Calculated properties

Formula & Space group & System & Method & Result & experiment \\
\hline
Mo$_{2}$VS$_{4}$Se$_{2}$ & P3m1, No. 156 & - & rev-vdW-DF2 & lattice parameter a 3.207 Å; unit-cell parameter c 19.25 Å; mass per unit volume 5.125 g/cc; average distance from each atom to its closest neighbor 2.434 Å & - \\
Ba$_{4}$SbTe$_{2}$I & Fmmm, No. 69 & - & DFT-HSE06 & lattice parameter a 7.055 Å; unit-cell parameter c 14.28 Å; mass per unit volume 4.922 g/cc; average distance from each atom to its closest neighbor 3.465 Å & - \\
RuIr$_{6}$Ni & P4/mmm, No. 123 & - & DFT-r2SCAN & lattice parameter a 3.799 Å; unit-cell parameter c 7.609 Å; mass per unit volume 19.86 g/cc; average distance from each atom to its closest neighbor 2.686 Å & - \\
cubic LaFeO$_{3}$ & Pm$\bar{3}$m, No. 221 & - & DFT-r2SCAN & lattice parameter a 3.892 Å; mass per unit volume 6.837 g/cc; average distance from each atom to its closest neighbor 2.107 Å & LaFeO3 (orthorhombic perovskite, Pbnm, Pnma): density = 6.705 g/cm³ (powder, XRD Rietveld refinement) \\
Ti2RhNiAg2Al2 & P-4m2 & - & DFT-r2SCAN & lattice parameter a 4.376 Å; unit-cell parameter c 6.196 Å; mass per unit volume 7.377 g/cc; average distance from each atom to its closest neighbor 2.673 Å & - \\
Rb3SbF6 & R3 & -1% biaxial strain in the (0001) plane & DFT-HSE06 & lattice parameter a 6.799 Å; unit-cell parameter c 15.93 Å; mass per unit volume 3.845 g/cc; average distance from each atom to its closest neighbor 2.345 Å; min. F–1NN distance 2.062 Å; largest F–ligand distance in the first coordination shell 2.309 Å & - \\
chalcostibite CuSbS$_{2}$ & - & -3.6% axial strain in the [010] direction & DFT-HSE06 & lattice parameter a 6.085 Å; b 3.665 Å; unit-cell parameter c 14.79 Å; mass per unit volume 5.024 g/cc; average distance from each atom to its closest neighbor 2.342 Å; min. Sb–1NN distance 2.427 Å & CuSbS2 (Pnma): a = 6.016, b = 3.797, c = 14.499 Å (powder XRD, on the paper's own axes); unstrained CuSbS2 (chalcostibite, Pnma): density = 4.959 g/cm³ (natural mineral, specific gravity) \\
PtS & P42/m & - & DFT-HSE06 & lattice parameter a 6.426 Å; unit-cell parameter c 6.593 Å; mass per unit volume 11.09 g/cc; average distance from each atom to its closest neighbor 2.317 Å; min. Pt–1NN distance 2.306 Å; largest Pt–ligand distance in the first coordination shell 2.344 Å & PtS (cooperite, P42/mmc): density = 10.254 g/cm³ (298 K, X-ray diffraction) \\
BaVAsO$_{6}$ & P312, No. 149 & - & DFT-HSE06 & lattice parameter a 4.972 Å; unit-cell parameter c 5.741 Å; mass per unit volume 4.852 g/cc; average distance from each atom to its closest neighbor 1.930 Å & - \\
Cs$_{3}$H$_{2}$F & Cmcm, No. 63 & - & DFT-HSE06 & lattice parameter a 6.257 Å; b 18.79 Å; unit-cell parameter c 6.260 Å; mass per unit volume 3.788 g/cc; average distance from each atom to its closest neighbor 3.071 Å; minimum pair distance r$_{min}$ around Cs sites 3.009 Å & - \\
Mg$_{2}$HgZnS$_{4}$ & R3m, No. 160 & - & DFT-PBEsol & lattice parameter a 3.977 Å; unit-cell parameter c 39.23 Å; mass per unit volume 4.106 g/cc; average distance from each atom to its closest neighbor 2.414 Å & - \\
BaSrGeS$_{4}$ & P2$_{1}$/m, No. 11 & -1.6% axial strain in the [100] direction & DFT-HSE06 & lattice parameter a 6.704 Å; b 6.812 Å; unit-cell parameter c 8.611 Å; mass per unit volume 3.788 g/cc; average distance from each atom to its closest neighbor 2.451 Å; min. S–1NN distance 2.193 Å & - \\
La$_{2}$CuP$_{2}$O & C2/m, No. 12 & -1.5% (001) biaxial strain & DFT-r2SCAN & lattice parameter a 14.88 Å; b 4.090 Å; unit-cell parameter c 10.01 Å; mass per unit volume 5.876 g/cc; average distance from each atom to its closest neighbor 2.321 Å; min. P–1NN distance 2.213 Å & - \\
ZnO & P3m1, No. 156 & -2.4% axial strain in the [11$\bar{2}$0] direction & DFT-r2SCAN & lattice parameter a 3.242 Å; unit-cell parameter c 13.21 Å; mass per unit volume 5.729 g/cc; average distance from each atom to its closest neighbor 1.971 Å; min. O–1NN distance 1.970 Å; largest O–ligand distance in the first coordination shell 1.974 Å & unstrained ZnO (wurtzite, P63mc): density = 5.7 g/cm³ (300 K) \\
PdCu$_{4}$ & Immm, No. 71 & - & DFT-r2SCAN & lattice parameter a 2.670 Å; b 3.488 Å; unit-cell parameter c 13.11 Å; mass per unit volume 9.812 g/cc; average distance from each atom to its closest neighbor 2.526 Å & - \\
TiPtS$_{2}$Te$_{2}$ & P2/m, No. 10 & - & r2SCAN+D3(BJ) & lattice parameter a 6.177 Å; b 3.596 Å; unit-cell parameter c 6.526 Å; mass per unit volume 6.610 g/cc; average distance from each atom to its closest neighbor 2.512 Å; ∠(a, c) of the conventional cell 103.0 degrees & - \\
Ba$_{3}$ScFe$_{2}$O$_{9}$ & P$\bar{3}$m1, No. 164 & - & DFT-r2SCAN & lattice parameter a 5.641 Å; unit-cell parameter c 6.912 Å; mass per unit volume 6.213 g/cc; average distance from each atom to its closest neighbor 2.100 Å & - \\
BaSrZn$_{2}$Sn$_{2}$ & P$\bar{3}$m1, No. 164 & - & DFT-r2SCAN & lattice parameter a 4.655 Å; unit-cell parameter c 9.564 Å; mass per unit volume 5.489 g/cc; average distance from each atom to its closest neighbor 2.985 Å & - \\
PdCu2Al & P4/mmm & - & DFT-r2SCAN & lattice parameter a 3.652 Å; unit-cell parameter c 3.874 Å; mass per unit volume 8.371 g/cc; average distance from each atom to its closest neighbor 2.582 Å & - \\
Hf$_{2}$TiCrN$_{4}$ & Pmm2, No. 25 & +1.6% (100) biaxial strain & DFT-PBEsol & lattice parameter a 3.058 Å; b 4.464 Å; unit-cell parameter c 6.175 Å; mass per unit volume 10.11 g/cc; average distance from each atom to its closest neighbor 2.129 Å; min. N–1NN distance 2.061 Å & - \\
Pb$_{3}$WO$_{6}$ & Fm$\bar{3}$m, No. 225 & at 1.5 GPa & DFT-r2SCAN & lattice parameter a 8.572 Å; mass per unit volume 9.504 g/cc; average distance from each atom to its closest neighbor 2.185 Å; min. Pb–1NN distance 2.372 Å; largest Pb–ligand distance in the first coordination shell 3.039 Å; volume change -1.208 % & - \\
ScPt$_{7}$ & Fm$\bar{3}$m, No. 225 & - & DFT-r2SCAN & lattice parameter a 7.931 Å; mass per unit volume 18.78 g/cc; average distance from each atom to its closest neighbor 2.804 Å & - \\
RuO$_{4}$ & C2/c, No. 15 & at 1.5 GPa & HSE06+D3 & lattice parameter a 9.103 Å; b 4.343 Å; unit-cell parameter c 8.327 Å; mass per unit volume 3.729 g/cc; average distance from each atom to its closest neighbor 1.669 Å & RuO4 (monoclinic, C2/c) at ambient pressure: density = 3.29 g/cm³ (298 K) \\
ZrMo2O8 & C2/m & - & r2SCAN+D3(BJ) & lattice parameter a 9.779 Å; b 6.018 Å; unit-cell parameter c 5.444 Å; mass per unit volume 4.273 g/cc; average distance from each atom to its closest neighbor 1.790 Å; ∠(a, c) of the conventional cell 94.20 degrees & ZrMo2O8 (monoclinic, C2/c): density = 4.771 g/cm³ (powder, X-ray density, X-ray diffraction) \\
LaClAt$_{2}$ & R3m, No. 160 & +1% (0001) biaxial strain & HSE06+D3 & lattice parameter a 4.913 Å; unit-cell parameter c 23.10 Å; mass per unit volume 6.133 g/cc; average distance from each atom to its closest neighbor 3.199 Å; min. Cl–1NN distance 2.836 Å; largest Cl–ligand distance in the first coordination shell 2.836 Å & - \\
Na$_{2}$AgTlF$_{6}$ & R3, No. 146 & -1% (11$\bar{2}$0) biaxial strain & DFT-HSE06 & lattice parameter a 5.842 Å; unit-cell parameter c 15.42 Å; mass per unit volume 5.110 g/cc; average distance from each atom to its closest neighbor 2.212 Å; min. Na–1NN distance 2.252 Å; largest Na–ligand distance in the first coordination shell 2.413 Å & - \\
InGa$_{6}$As$_{5}$Bi$_{2}$ & Imm2, No. 44 & +1.5% (001) biaxial strain & DFT-r2SCAN & lattice parameter a 4.222 Å; b 4.254 Å; unit-cell parameter c 41.14 Å; mass per unit volume 5.959 g/cc; average distance from each atom to its closest neighbor 2.555 Å; min. As–1NN distance 2.505 Å & - \\
Cs2I3BrF2 & I4mm & - & DFT-r2SCAN & lattice parameter a 6.180 Å; unit-cell parameter c 15.91 Å; mass per unit volume 4.179 g/cc; average distance from each atom to its closest neighbor 2.604 Å & - \\
In2AsP & P1 & - & DFT-r2SCAN & lattice parameter a 4.238 Å; b 7.342 Å; unit-cell parameter c 8.148 Å; mass per unit volume 5.144 g/cc; average distance from each atom to its closest neighbor 2.582 Å & - \\
CaMgGe & P$\bar{6}$2m, No. 189 & +2.4% axial strain in the [0001] direction & DFT-r2SCAN & lattice parameter a 7.273 Å; unit-cell parameter c 4.584 Å; mass per unit volume 3.250 g/cc; average distance from each atom to its closest neighbor 2.891 Å; min. Mg–1NN distance 2.767 Å; largest Mg–ligand distance in the first coordination shell 3.531 Å & - \\
VMo3 & Fm-3m & at 5 GPa & DFT-r2SCAN & lattice parameter a 6.175 Å; mass per unit volume 9.558 g/cc; average distance from each atom to its closest neighbor 2.674 Å & - \\
Nb$_{2}$Co$_{3}$Al & P4/mmm, No. 123 & - & DFT-r2SCAN & lattice parameter a 2.776 Å; unit-cell parameter c 10.10 Å; mass per unit volume 8.309 g/cc; average distance from each atom to its closest neighbor 2.552 Å; min. Al–1NN distance 2.443 Å; largest Al–ligand distance in the first coordination shell 2.443 Å & - \\